Computed values

With r²SCAN, we obtain for Nb4Pb3O13 in R3m a theoretical energy band gap of 3.20 eV. In experiments on Nb4Pb3O13 (phase not stated), the band gap is 2.95 eV. Calculations on Ca12Ni2Sb3 in I4/mmm with r²SCAN yield a cell volume per atom of 30.2 A^3/atom. With r²SCAN, we obtain for MoWSi4 in Cccm a formation energy per atom of -0.36 eV per atom. Calculations on ZrHf2B6 in P63/mmc with r²SCAN yield a cell volume per atom of 10.0 A^3/atom. Calculations on FeNiRbF6 in F-43m with r²SCAN yield a formation energy per atom of -2.60 eV per atom. Calculations on Rb2SbBrCl4 in Cm with DD-RSH-CAM with spin-orbit coupling yield a theoretical DD-RSH-CAM direct–fundamental gap difference Eg,dir − Eg of 0.27 eV. Calculations on Rh4FeTiSc2B2 in P4/mbm with r²SCAN (remark: the magnetic order is undecided) yield a site magnetic moment (max.) of 0.62 Bohr magnetons, a μ0M of 0.03 T, an abs((N_↑ − N_↓)/(N_↑ + N_↓)) at EF of 0.0 % and an energy change from FM to the most stable non-FM ordering of 2 meV per magnetic atom. With r2SCAN+U, we obtain for FeCa2O3Cl2 in C2/m a cell volume per atom of 18.1 A^3/atom. Calculations on NbCoSr2O6 in Fm-3m with r²SCAN yield a density ρ of 6.01 g/cm³, an energy relative to competing phases of -18 meV/atom and a cohesive energy per atom of 5.94 eV per atom. With r2SCAN+rVV10, we obtain for FeAs2 in Pnnm a cell volume per atom of 14.9 A^3/atom. Experiment gives it a volume of 15.19 Å³/atom (diffraction). With r²SCAN, we obtain for V3Os in Fm-3m a density ρ of 10.75 g/cm³, an energy relative to competing phases of -27 meV/atom, a cohesive energy per atom of 5.95 eV per atom and a total density of states (TDOS) at EF of 0.47 per eV per atom. Calculations on SrCa2N in Imma with r²SCAN yield a formation energy per atom of -0.45 eV per atom. Calculations on FeLi4O5 in P-1 with r2SCAN+U yield a magnetization M of 0.00 Bohr magnetons per atom. With r²SCAN, we obtain for OsCo in P4/mmm a formation energy per atom of 0.30 eV per atom. Calculations on TiCa2SiO6 in Fm-3m with r2SCAN+U yield a density ρ of 4.10 g/cm³ and an energy relative to competing phases of 87 meV/atom. With GGA-PBE, we obtain for Ta3U2Si4 in P21/c a cell volume per atom of 17.8 A^3/atom. Calculations on SnNi3SiP in Cmc21 with GGA-PBEsol yield a density ρ of 7.25 g/cm³ and a total density of states (TDOS) at EF of 0.29 per eV per atom. Calculations on Nb2TiMgS6 in Cm with r²SCAN yield a cell volume per atom of 18.9 A^3/atom. Calculations on AgKPO4 in C2/c with r²SCAN yield a magnetization M of 0.00 Bohr magnetons per atom. With r²SCAN, we obtain for Nb2Ir2GaSb in I-42d a formation energy per atom of -0.68 eV per atom. Calculations on cubic quadruple perovskite Mn7HgO12 with r²SCAN yield a site magnetic moment (max.) of 3.35 Bohr magnetons, a μ0M of 1.57 T, an abs((N_↑ − N_↓)/(N_↑ + N_↓)) at EF of 99 % and an energy change from FM to the most stable non-FM ordering of 44.3 meV per magnetic atom. With r²SCAN, we obtain for ScAgS2 in P3m1 a formation energy per atom of -1.40 eV per atom. Calculations on Si2H5O2Cl in P1 with r2SCAN+rVV10 yield a density ρ of 1.52 g/cm³, an energy relative to competing phases of 121 meV/atom and a cohesive energy per atom of 3.82 eV per atom. With r2SCAN+U, with Eu²⁺ and U = 5 eV, we obtain for Eu8Cl15F in Pm a lowest empty 4f level in r2SCAN+U of 12.1 eV and a highest filled 4f level in r2SCAN+U of 1.8 eV. Calculations on NiCo2Mn3As3 in Amm2 with r²SCAN yield a density ρ of 7.83 g/cm³, a cohesive energy per atom of 3.92 eV per atom and a total density of states (TDOS) at EF of 0.422 per eV per atom. With GGA-PBE, we obtain for EuNbN2 in R-3m a site magnetic moment (max.) of 6.35 Bohr magnetons, a μ0M of 0.00 T, an abs((N_↑ − N_↓)/(N_↑ + N_↓)) at EF of 0.0 % and an energy change from FM to the most stable non-FM ordering of -5 meV per magnetic atom. Calculations on ThCu2SrTe4 in C2/m with HSEsol yield a theoretical smallest direct band-gap energy Eg,dir of 1.26 eV and a density ρ of 6.70 g/cm³. With r²SCAN, we obtain for BiCrO3 (bismuth chromite) in Pnma a weak magnetic polarization (μ0M) of 9.9 mT. Calculations on ZnYCsTe2S in Cmcm with r²SCAN yield a density ρ of 4.85 g/cm³, an energy relative to competing phases of 31 meV/atom and a cohesive energy per atom of 3.74 eV per atom. With r²SCAN, we obtain for Co4MnP in P3m1 a site magnetic moment (max.) of 3.39 Bohr magnetons, a μ0M of 1.73 T, an abs((N_↑ − N_↓)/(N_↑ + N_↓)) at EF of 33 % and an energy change from FM to the most stable non-FM ordering of 98 meV per magnetic atom. With r²SCAN, we obtain for hexagonal rhenium diboride a theoretical energy band gap of 0.00 eV. Calculations on TlPd2Se3 in P-3m1 with r2SCAN+rVV10 yield a density ρ of 8.04 g/cm³, an energy relative to competing phases of -49 meV/atom and a cohesive energy per atom of 3.67 eV per atom.